Crystal & Symmetry & Theory & Result & measured \\
\hline
Mn(SeO3)2 & P21/c & r2SCAN+U & formation enthalpy -1.21 eV atom⁻¹ & - \\
monoclinic Al4 As4 Cd1 S1 & No. 8 & r2SCAN+rVV10 & volume 23.0 Å^3/atom & - \\
C11b Ti2Pd(110) slab & - & DFT (r2SCAN) & vacuum work function 4.08 eV & - \\
monoclinic As3 Mn4 & No. 12 & DFT (r2SCAN) & volume 17.1 Å^3/atom & - \\
Hf5CuBi3 & P63/mcm & DFT (r2SCAN) & density 13.79 g/cc; energy relative to the most stable decomposition products 16 meV per atom; cohesion energy 4.98 eV atom⁻¹; electronic DOS g(E_F) 0.43 per eV per atom & - \\
triclinic Ga1 Ni1 O3 & No. 2 & r2SCAN+U & computed minimum direct band gap 0.75 eV & - \\
triclinic Ca5 Mn3 O24 Ti5 Y3 & No. 1 & DFT (r2SCAN) & volume 11.2 Å^3/atom & - \\
orthorhombic Al3 Ir1 Sc4 & No. 47 & DFT (r2SCAN) & computed band gap 0.00 eV & - \\
monoclinic Pt1 Y2 Zn1 & No. 11 & DFT (r2SCAN) & magnetic moment per atom 0.00 μB/atom & - \\
vanadium dioxide(B) & No. 12 & r2SCAN+U & volume 11.4 Å^3/atom & volume 11.42 Å³/atom (diffraction) \\
tetragonal Ag1 Al1 Te4 Zn2 & No. 121 & r2SCAN+rVV10 & computed band gap 1.60 eV & - \\
double perovskite Ca2NiOsO6 & - & r2SCANh & computed band gap 0.74 eV & band gap 0.33 eV (polycrystal, transport gap from activated four-probe dc conductivity) \\
GaSb (gallium antimonide) & - & derived from G0W0@HSE06 & ΔE_g (G₀W₀ − HSE06) 0.18 eV & - \\
K2Na4Be2O5 & P42/mnm & hybrid DFT (HSE06) & computed band gap 4.14 eV & - \\
hexagonal Mo3 Ni2 O8 & No. 186 & hybrid DFT (HSE06) & computed band gap 2.85 eV & band gap 1.7 eV (polar hexagonal A2Mo3O8 (kamiokite type), single crystal, optical transmittance) \\
MgTeO4 & P2/c & hybrid DFT (HSE06) & computed band gap 3.62 eV & - \\